Simulation summary

At the GGA-PBEsol level, InGaP<sub>2</sub> (Pmn2<sub>1</sub>, No. 31) ([100] axis strained uniaxially by +2%) shows a distance from In to its farthest first-shell neighbor of 2.546 Å and a ⟨ε<sub>⊥</sub>⟩ of -0.503 %.

At the LAK level, WC-type NbN (P-6m2, No. 187) (-4.5% (0001) biaxial strain) shows a DOS within ~0.2 eV of E<sub>F</sub> of 0.051 states/eV per atom, a ΔE vs. the undeformed cell of 115.5 meV atom⁻¹ and a ⟨σ<sub>∥</sub>⟩ (tension positive) of -39.36 GPa.

When unstrained GaSe (P63/mmc) is measured, the volume is 24.24 Å³/atom (diffraction). At the PBE+D3(BJ) level, β-GaSe (P6<sub>3</sub>/mmc, No. 194) (+0.8% (0001) biaxial strain) shows an average volume per atom of 25 A^3/atom.

At the GGA-PBEsol level, a free-standing 2D crystal of MgTiO<sub>3</sub> shows a conduction band minimum below the vacuum level of 1.7 eV.

At the GGA-PBEsol level, TaNb (Pm-3m, No. 221) shows a ρ<sub>calc</sub> of 12.95 g/cm^3, an average nearest-neighbor distance ⟨d<sub>NN</sub>⟩ of 2.836 Å, a lattice constant a of 3.275 Å and an average distance from the Nb site to its 8 nearest neighbors of 2.836 Å.

According to GGA-PBEsol, a free-standing 2D crystal of VSnSe<sub>4</sub> (uniaxial ΔL/L<sub>0</sub> = -2% along the in-plane direction orthogonal to a shortest lattice vector) has a work function φ of 5.3 eV.

According to GGA-PBE, BaCaHf2O6 (P4/mmm) (at 3 GPa) (remark: doubtful) has a m<sub>h</sub>* (harmonic average over directions) of 1.264 m0.

At the PBE+D3(BJ) level, In<sub>4</sub>AlP<sub>4</sub>As (Imm2, No. 44) shows a CBM effective mass of 0.07 m0.

According to PBE+D3(BJ), InTaAs2Cl2 (Pm) (-0.8% biaxial strain in the (001) plane) has a computed band gap of 0.0 eV.

At the rigid-ion Morse (force field) level, MgZnO2 (P3m1) (+3.6% biaxial strain in the (0001) plane) (remark: doubtful: it relaxed to a cell whose proportions differ from the given one's by over 8%) shows an average volume per atom of 11 A^3/atom.

At the revTPSS level, RbPbI<sub>2</sub>Br (Pmmm, No. 47) (at a pressure of 1.5 GPa) shows a m<sub>h</sub>* (harmonic average over directions) of 0.369 m0.

In experiments on Sb (Pm-3m), the volume is 31.55 Å³/atom (diffraction). At the PBEsol+D3(BJ) level, simple cubic Sb shows an average volume per atom of 27 A^3/atom.

According to HSE06@PBE, Br5 Cs1 Pb1 Sn1 (Fmmm, No. 69) has a computed minimum direct band gap of 3.501 eV.

According to MACE-MPA-0+D3(BJ) (machine-learned potential), InGaSeTe (P-3m1, No. 164) (+1% (0001) biaxial strain) has a wavenumber of the lowest-lying optical phonon at the Brillouin zone centre (negative if imaginary) of 16.34 cm-1.

At the GFN1-xTB (tight binding) level, SnSi<sub>7</sub> (Cm, No. 8) ([100] axis strained uniaxially by +3%) shows a ΔE vs. the undeformed cell of 6.523 meV atom⁻¹ and a uniaxial stress σ (positive in tension) of 3.043 GPa.

At the r²SCAN level, CrSeTe (P3m1, No. 156) (sheared by +2.25% between the [0001] and [11-20] axes) shows a DOS within ~0.2 eV of E<sub>F</sub> of 0.422 states/eV per atom, a Fermi velocity averaged over the Fermi surface of 5.559 10⁵ m/s, an electron spin polarization in an energy window around E<sub>F</sub> of 39.51 % and a largest on-site spin moment of 2.737 μB.